## Y$_{3}$NiGe$_{2}$ in Pnma, no. 62, (0 0 1) surface plane
r²SCAN+rVV10 results
surface energy per unit area: 1.43 J m-2

## Hf$_{3}$PdC in Cmcm, no. 63, temperature: 300, mass of: C, mass: 100.0
Boltzmann equation in r²SCAN, with C's mass set to 100 results
remark: without scattering by electrons; metallic, and in good metals electrons carry most of the heat; the lattice part leaves out scattering by electrons, so may be too high
directionally averaged κ$_{L}$ at 300 K from the r2SCAN phonon BTE with one element's mass altered: 7.25 W/(m·K)
largest eigenvalue of κ$_{lat}$ (r2SCAN, phonon BTE, T = 300 K, one element's mass altered): 10.01 W/(m·K)
κ$_{lat}$ along the lowest-conductivity axis (T = 300 K, BTE, r²SCAN, mass of one atomic species changed): 4.32 W/(m·K)
κ$_{L}$,max/κ$_{L}$,min at 300 K (r²SCAN, BTE, mass of one element modified): 2.32
isotopically pure average lattice thermal conductivity at 300 K (r2SCAN, BTE, one element's mass changed): 7.41 W/(m·K)
κ$_{L}$ along a at 300 K (BTE, r2SCAN, one element's mass modified): 10.01 W/(m·K)

## BaSF in C2/m, no. 12
HSE06 results
computed band-gap energy: 3.64 eV
observed: band gap 2.7 eV (optical reflectance)

## Hg$_{5}$O$_{4}$Br$_{2}$ in Ibam, no. 72, (1 1 0) surface plane
r²SCAN results
surface energy per unit area: 0.32 J m-2

## LiSn$_{4}$Se$_{5}$ in C2/m, no. 12
r²SCAN+rVV10 results
crystallographic density D$_{x}$: 5.81 g cm⁻³
decomposition energy ΔE$_{d}$ (compound minus competing phases): 39 meV atom⁻¹
atomisation energy per atom: 3.48 eV/atom
density of states at the Fermi level: 0.31 per eV per atom

## Sc2CI2 in R-3m
DEVSIM, from AMSET on HSE06's bands results
remark: with a gap too narrow to bar tunnelling
on-state current of the n-type transistor: 496 μA/μm

## monoclinic ferric arsenate in P2$_{1}$/c, no. 14
r²SCAN+U results
crystallographic density D$_{x}$: 4.30 g cm⁻³
decomposition energy ΔE$_{d}$ (compound minus competing phases): -30 meV atom⁻¹
observed: density 4.32 g/cm³ (monoclinic, single crystal, specific gravity)

## Bi4As3S in Pm
PBEsol results
volume per atom: 26.2 Å³/atom

## Pd$_{7}$Au in Fm$\bar{3}$m, no. 225
r²SCAN results
largest local moment: 0.37 μB
net magnetization: 0.21 T
absolute value of the spin polarization at E$_{F}$: 49 %
ferromagnetic stabilization energy relative to the lowest competing magnetic order: 6 meV per magnetic atom

## alpha-tungsten monoboride
r²SCAN results
lowest principal value of ρ$_{e}$-ph at 300 K from the r2SCAN functional: 13.50 μΩ·cm
resistivity ratio of the least conductive to the most conductive direction at the r2SCAN level: 1.38
phonon-limited resistivity at 77 K from the Ziman formula (r2SCAN): 1.88 μΩ·cm
temperature coefficient of the phonon-limited resistivity at 300 K in r2SCAN: 0.404 % per K
electron transport lifetime τ$_{tr}$ at 300 K (Drude model, r2SCAN): 9.4 fs
unscreened plasma frequency ω$_{p}$ from the r²SCAN functional: 5.90 eV

## Fe$_{5}$SiB$_{2}$ in I4/mcm, no. 140
r²SCAN results
formation energy from the elements: -0.27 eV/atom

## Na4Ge2Te5 in P-1
Boltzmann equation in r²SCAN results
off-diagonal fraction κ$_{OD}$/κ$_{L}$ at 300 K (BTE, r2SCAN): 21.00 %
max/min LTC anisotropy at 300 K (DFT-r2SCAN + BTE): 1.33
300 K lattice thermal conductivity (LTC) in the lowest-κ direction from r2SCAN Boltzmann transport calculations: 0.45 W/(m·K)
r2SCAN BTE mode-averaged phonon linewidth normalized by frequency at 300 K: 5.89 %
average κ$_{L}$ (r2SCAN, 300 K): 0.541 W/(m·K)

## ZrSnSe$_{4}$ in Imm2, no. 44
HSE06 results
formation energy from the elements: -0.94 eV/atom

## pyrochlore Nd$_{2}$Pt$_{2}$O$_{7}$, (1 1 0) surface plane
r²SCAN results
remark: may be polar
surface energy per unit area: 1.69 J m-2

## α-BiBO in C2, no. 5
HSE06 results
computed E$_{g}$ (direct): 5.80 eV
computed E$_{g}$^SOC: 4.93 eV
crystallographic density D$_{x}$: 4.72 g cm⁻³
decomposition energy ΔE$_{d}$ (compound minus competing phases): -3 meV atom⁻¹
observed: band gap 4.55 eV (single crystal), density 5.01 g/cm³

## LiCoMnO$_{4}$ in P4$_{1}$22, no. 91
r²SCAN results
largest local moment: 2.53 μB
net magnetization: 0.54 T
ferromagnetic stabilization energy relative to the lowest competing magnetic order: 1 meV per magnetic atom

## PdSeS in P2$_{1}$2$_{1}$2$_{1}$, no. 19
r²SCAN+rVV10 results
volume per atom: 20.5 Å³/atom

## Zr$_{2}$PtSi$_{2}$ in Immm, no. 71
the Boltzmann equation for a metal (r²SCAN, scaled by Ziman's formula, with PBEsol's spin-orbit correction) results
ρ$_{ph}$(77 K) from Ziman's resistivity formula: 3.17 μΩ·cm

## Ti$_{3}$GaO in Cmcm, no. 63
linear response in r²SCAN results
total EPC strength: 0.55

## Sc$_{2}$TeSe$_{2}$ in Fddd, no. 70
r²SCAN+rVV10 results
net magnetization: 0.00 μB per atom

## molybdenum sulfide selenide (MoSeS) in R3m, no. 160, (11$\bar{2}$0) surface plane
r²SCAN+D4 results
surface energy per unit area: 1.43 J m-2

## SrPbO$_{2}$ in C2/c, no. 15
r²SCAN0 results
computed E$_{g}$ (direct): 3.24 eV
computed E$_{g}$^SOC: 3.18 eV
crystallographic density D$_{x}$: 7.72 g cm⁻³
decomposition energy ΔE$_{d}$ (compound minus competing phases): 39 meV atom⁻¹

## K2CuNbS4 in Fddd
r²SCAN+rVV10 results
net magnetization: 0.00 μB per atom

## AuSiP in R3m, no. 160
HSE06+D3 results
formation energy from the elements: -0.17 eV/atom

## K$_{2}$CeMnO$_{4}$ in P2/c, no. 13
r²SCAN+U results
bulk modulus B$_{0}$: 83 GPa

## I-copper tungsten sulfide in I$\bar{4}$2m, no. 121
r²SCAN+rVV10 results
volume per atom: 21.0 Å³/atom

## V$_{3}$N$_{2}$ in R$\bar{3}$c, no. 167
r²SCAN results
volume per atom: 9.7 Å³/atom

## ilmenite-type zinc metagermanate in R$\bar{3}$, no. 148
HSE06 with spin-orbit coupling where it matters, over all directions results
m$_{e}$*: 0.28 m_0

## BeHgTe₂ in I-42d
Boltzmann equation in the hybrid HSE06 results
coherence fraction κ$_{C}$/κ$_{L}$ at 300 K (HSE06, BTE): 3.00 %
ratio of κ$_{L}$ along the most conductive direction to that along the least conductive at 300 K (Boltzmann transport, HSE06): 1.09
phonon thermal conductivity κ$_{ph}$ in the direction where it is lowest, from the Boltzmann equation with HSE06 at 300 K: 2.19 W/(m·K)
average phonon linewidth-to-frequency ratio at 300 K from the Boltzmann transport equation with HSE06: 1.90 %
average lattice thermal conductivity at 300 K (HSE06): 2.3 W/(m·K)

## Y$_{2}$Hf$_{2}$O$_{5}$Se$_{2}$ in I4/mmm, no. 139
r²SCAN results
bulk modulus B$_{0}$: 123 GPa

## bismuth telluride iodide (BiTeI) in P3m1, no. 156
r²SCAN+rVV10 results
bulk modulus B$_{0}$: 21 GPa
observed: bulk modulus 20.5 GPa (third-order Birch-Murnaghan fit)

## YMgCu$_{4}$ in F$\bar{4}$3m, no. 216
r²SCAN with the coupling to phonons results
γ (r2SCAN): 6.94 mJ/(mol K²)